Simulation summary

With rVV10, we obtain for C16 Zr2Ni (space group I4/mcm) a V/N of 18.8 A^3/atom. In experiments on it, the volume is 18.47 Å³/atom (diffraction).
With r²SCAN, we obtain for Hg3AsClI2 (space group Pm) a V/N of 33.6 A^3/atom.
Calculations on ZrPdPt7 (space group Fmm2) with r²SCAN yield a V/N of 15.7 A^3/atom.
Calculations on Mg3Sc4Ti (space group P4/mmm) with MS-B86bl yield a V/N of 23.3 A^3/atom.
Calculations on Na2H2I3Br (space group Fmm2) with GGA-PBEsol yield a V/N of 27.3 A^3/atom.
With rVV10, we obtain for PbSnS2 (space group Cm) a V/N of 27.3 A^3/atom.
With r2SCAN+rVV10, we obtain for Zr2Co3Al (space group R-3m) a V/N of 14.1 A^3/atom.
With r2SCAN+rVV10, we obtain for ZnZrRh (space group P4/nmm) a V/N of 16.2 A^3/atom.